First-principles data

- barium fluorohydride (space group F-43m): PBE (remark: doubtful) lowest q = 0 optical phonon frequency ν_opt (minus sign if imaginary) 177.2 cm⁻¹
- Sr2TiNbO6 (space group P4/mmm): PBEsol unit-cell edge length a 3.959 Å, lattice parameter c 7.919 Å, theoretical density 5.512 g/cm3, average nearest-neighbor distance 2.121 Å
- PdNi7 (space group Pmmm): MEAM (force field) volume 11.5 A^3/atom
- HfTa2Ge6 (space group C222), (100) in-plane biaxial strain of -2%: optB88-vdW calculated band gap Eg 0.00 eV
- CuGaI4 (space group P2/m): PBE+D3(BJ) volume 30.4 A^3/atom [measured: CuGaI4 (I-4): volume = 35.91 Å³/atom (diffraction)]
- smithsonite (zinc(II) carbonate), biaxially strained by +1.6% in the (0001) plane, cell otherwise fixed: r²SCAN low-frequency dielectric constant 10.7 [measured: unstrained ZnCO3 (smithsonite, R-3c): static permittivity = 9.5]
- InAl3Sb4 (space group Pmm2), biaxially strained by -2.25% in the (100) plane, cell otherwise fixed: MACE-MPA-0 (machine-learned potential) energy difference ΔE with respect to the unstrained lattice 12.14 meV per atom, mean in-plane stress (negative in compression) -2.923 GPa
- LaBiAl2O6 (space group I-42m): MACE-MPA-0 (machine-learned potential) (remark: without LO-TO splitting) ω_max(Γ) 711 cm⁻¹